When Co4GaGe3 (Pmc2_1) (6 GPa) is calculated with PBE, the a-axis length is 3.767 Å, the unit-cell edge length b is 11.02 Å, the unit-cell edge length c is 4.935 Å, the theoretical density is 8.485 g/cm³, the nearest-neighbor distance averaged over all atoms is 2.371 Å and the shortest bond length from Ga to its first coordination sphere is 2.373 Å.

In experiments on unstrained AlCu (η, C2/m), the density is 5.31 g/cm³. We ran r2SCAN on eta2-AlCu (C2/m) (+2% biaxial strain in the (001) plane) and found that its a-axis length is 12.20 Å, its unit-cell edge length b is 4.148 Å, its unit-cell edge length c is 6.850 Å, its theoretical density is 5.351 g/cm³, its nearest-neighbor distance averaged over all atoms is 2.458 Å and its shortest bond length from Al to its first coordination sphere is 2.400 Å.

We ran PBEsol on Co8Nb2TaTi (P3m1) and found that its a-axis length is 4.689 Å, its unit-cell edge length c is 7.611 Å, its theoretical density is 10.15 g/cm³ and its nearest-neighbor distance averaged over all atoms is 2.456 Å.

Experiment gives La2MgO6Ti (P21/c) a = 5.564 Å (powder XRD, on the paper's own axes). When double perovskite La2MgO6Ti (-3% biaxial strain parallel to (001)) is calculated with PBE, the a-axis length is 5.412 Å, the unit-cell edge length b is 5.483 Å, the unit-cell edge length c is 9.755 Å, the theoretical density is 6.140 g/cm³, the nearest-neighbor distance averaged over all atoms is 2.048 Å and the shortest bond length from Ti to its first coordination sphere is 1.938 Å.